Calculated properties

Compound	Symmetry	Theory	Result	experiment
MgTiGe3O9	P-1	r2SCAN meta-GGA	bulk elastic modulus 202 GPa	-
(11$\bar{2}$0)-oriented AuKTe surface	P6$_{3}$/mmc, no. 194	r2SCAN meta-GGA	surface energy γ 0.27 J/m2	-
(102)-oriented Re$_{5}$W$_{3}$Zr$_{4}$ surface	Amm2, no. 38	r2SCAN meta-GGA	surface energy γ 3.12 J/m2	-
SnNaN	P6$_{3}$mc, no. 186	r2SCAN+rVV10	atomic volume 17.4 A^3/atom	volume 17.44 Å³/atom (220 K, diffraction)